DFT results

- BeAg2GeS4 (I-4, tetragonal): PET-OMat-S (machine-learned potential) Hill shear modulus 23.30 GPa, Young's modulus (Voigt–Reuss–Hill average) 62.41 GPa, c11 92.11 GPa, c12 56.75 GPa, c13 52.96 GPa, c33 76.59 GPa
- Zr3Ti3Sn2Si (P-62m, hexagonal): PBEsol c33 162.3 GPa, c44 91.84 GPa, VRH Poisson's ratio 0.265, aggregate compressional wave velocity V_P 5.777 km/s, polycrystalline transverse sound velocity 3.267 km/s, Θ_D (elastic) 403.5 K
- Pt3S3TeSe2 (Cm, monoclinic): PBEsol d_min(S–first shell) 2.352 Å, distance from S to its farthest first-shell neighbor 2.444 Å
- Ag2InSbSe4 (I-4m2, tetragonal), (001) in-plane biaxial strain of -1%: HSE06 density of states within about 0.2 eV of the Fermi energy 0.158 states/eV per atom
- Sn5Se7 (C2/m, monoclinic): PET-OMat-S (machine-learned potential) E_f -0.38 eV per atom
- BaSrZn6In (P-3m1, trigonal), ordered P-3m1 structure with 100% unlike-atom pairs: vdW-DF3-opt1 (remark: doubtful: it includes the strain energy of another functional's geometry) total energy with respect to the P3m1-ordered phase 0.579 meV per atom
- InGeP (R3m, rhombohedral): PET-OMat-S (machine-learned potential) volume 23.8 Å^3/atom
- WRu2Zn (Fm-3m, cubic): PBEsol volume 13.9 Å^3/atom
- TiNb2CrN4 (R3m, rhombohedral): PET-OMat-S (machine-learned potential) E_f -1.01 eV per atom
- C2H5N3O3 (Cc, monoclinic): OFR2 (remark: doubtful: it includes the strain energy of another functional's geometry) E_f -0.41 eV per atom
- CS2 (P42/mnm, tetragonal), +2.25% equibiaxial strain in (001), other strain components zero: vdW-DF (remark: without LO-TO splitting) highest-frequency Γ mode without LO–TO splitting 1484 cm⁻¹; vs experiment: unstrained CS2 (Cmce): highest zone-centre phonon 1530 cm⁻¹ (ATR infrared)
- Cu3P (Pm-3m, cubic): revTPSS CBM effective mass 0.27 m_e
- Na2VS2F (C2/m, monoclinic), under +1.12% shear between [010] and [100]: HSE06 net magnetization 0.00 μ_B/atom
- C12H10Cl2HgN2O4 (P-1, triclinic): r2SCAN+D3(BJ) CBM effective mass 5.36 m_e
- 3R beta-CuCNS: WC volume 17.0 Å^3/atom; vs experiment: CuCNS (Pbca): volume 16.53 Å³/atom (diffraction)
- Co3PdNi2 (P2/m, monoclinic): PET-OMat-S (machine-learned potential) E_f 0.06 eV per atom
- PtWS4 (R-3m, rhombohedral): rev-vdW-DF2 volume 19.2 Å^3/atom
- Hg2Mg3S4Se (R3m, rhombohedral): WC volume 24.9 Å^3/atom
- BiIrF6 (R-3, rhombohedral): PBEsol volume 15.0 Å^3/atom
- 3C-BaRuO3, at 12 GPa: HSEsol calculated band-gap energy 0.00 eV
- GdAgOS (P4/nmm, tetragonal): MACE-MPA-0 (machine-learned potential) volume 17.6 Å^3/atom
- Cr4Zn2CAs (P-3m1, trigonal): PBEsol incompressibility 175 GPa
- Hf4Fe4Cu2Rh2AlIn3 (Fmm2, orthorhombic), (001) in-plane biaxial strain of +1%: PBEsol unit cell dimension a 8.841 Å, cell parameter along the b axis 8.868 Å, c-axis length 12.41 Å, calculated density 11.21 g/cc, nearest-neighbor distance averaged over all atoms 2.640 Å, d_min(Al–first shell) 2.578 Å
- Mo4Cr3WMn4Ga4 (P-43m, cubic): SevenNet-l3i5 (machine-learned potential) lowest q = 0 optical phonon frequency ν_opt (minus sign if imaginary) -85.77 cm⁻¹